Formula; Space group; Case; Theory; Calculated E_g [eV]; measured
InGaAl₄P₂As₄; Cm; +1% biaxial strain in the (100) plane; r2SCAN+D3(BJ)-ATM; 1.77; -
wurtzite BP; P6₃mc; +1.6% uniaxial strain along [0001], other dimensions held; DFT-r2SCAN; 1.22; unstrained BP (F-43m): band gap = 2.0 eV (300 K)
Ca₂PtAuP₂; P6̄m2; +4.5% biaxial strain in the (001) plane; optPBE-vdW; 0.00; -
YRhAuAg; Pmmm; -; PBEsol+DMFT; 0.00; -
CuF₃; P6₃22; -3% biaxial strain in the (10-10) plane; sX-LDA; 0.46; -
InGaPAs; P3m1; -; r2SCANh; 0.94; -
MgInAlO4; R3m; -; DFT (LDA); 2.58; -
Mg₃ZnNi₂In₃; P6̄2m; -; PBEsol+DMFT; 0.00; -
La₂PdCuGe₂; P6̄m2; at 6 GPa; DFT-r2SCAN; 0.00; -
In₄AlP₄As; Imm2; -; r2SCAN+D3(BJ); 1.29; -
BaAgAsSe₃; P2₁/m; on the lattice of BaAgSbSe3; DFT-r2SCAN; 0.00; -
Pb₄Cd₂S₃Se₃; C2/m; -; DFT-HSE06; 0.95; -
YRu₂Zn₂C; P4/mmm; -; DFT-HSE06; 0.00; -
Sn₂S₃Se; P1̄; +0.8% biaxial strain in the (100) plane; PBE0; 2.24; -
BaAgN₂; P4/mmm; -; HSE12s+SOC; 0.00; -
MgHf2C; R3m; -; DFT (LDA); 0.00; -